HSE03 run on W2MoGeC4 (space group P3m1), -0.5% biaxial strain in the (11-20) plane finished: N(E) within ~0.2 eV of E_F = 0.374 states/eV per atom, energy difference ΔE with respect to the unstrained lattice = 0.631 meV per atom, mean biaxial stress (tension positive) = -1.735 GPa
HSE06 run on SrAu2Cd intermetallic (space group No. 166), same cell size and shape as SrAu2In finished: N(E) within ~0.2 eV of E_F = 0.379 states/eV per atom, average Fermi velocity = 9.580 10⁵ m/s
TPSS run on RhPt5 intermetallic (space group No. 65), +1.5% equibiaxial strain in (010) finished: N(E) within ~0.2 eV of E_F = 1.879 states/eV per atom
HSE06 run on calcium gold boride CaAu3B (space group No. 99) finished: N(E) within ~0.2 eV of E_F = 0.203 states/eV per atom, Voigt–Reuss–Hill shear modulus = 15.10 GPa, polycrystalline Young's modulus (Hill) = 43.35 GPa, single-crystal elastic constant C11 = 179.9 GPa, single-crystal elastic constant C12 = 59.54 GPa, single-crystal elastic constant C13 = 85.71 GPa
LDA run on VRh (space group Cmmm), -0.8% uniaxial strain along [001] finished: N(E) within ~0.2 eV of E_F = 0.808 states/eV per atom, average Fermi velocity = 2.863 10⁵ m/s, energy difference ΔE with respect to the unstrained lattice = 1.083 meV per atom, tension-positive uniaxial stress = -2.937 GPa
LDA run on MoCo intermetallic (space group No. 123), (001) plane strained biaxially by +2%, remaining dimensions unchanged finished: N(E) within ~0.2 eV of E_F = 0.715 states/eV per atom, average Fermi velocity = 4.775 10⁵ m/s, energy difference ΔE with respect to the unstrained lattice = 20.16 meV per atom, mean biaxial stress (tension positive) = 12.63 GPa
r2SCAN+SOC run on L12 Fe3Ga finished: N(E) within ~0.2 eV of E_F = 0.401 states/eV per atom, largest local spin magnetic moment μ_spin = 2.552 μB, largest absolute orbital contribution to an atom's magnetic moment = 0.048 μB; vs experiment: Fe3Ga (Fm-3m): ordered moment = 2.5 μB (for Fe)
PBEsol run on titanium niobium oxide TiNbO4 (space group No. 119), -2% [001] uniaxial strain finished: N(E) within ~0.2 eV of E_F = 0.614 states/eV per atom, spin polarization near the Fermi level = 38.10 %, largest local spin magnetic moment μ_spin = 0.284 μB, energy difference ΔE with respect to the unstrained lattice = 1.286 meV per atom, tension-positive uniaxial stress = -1.408 GPa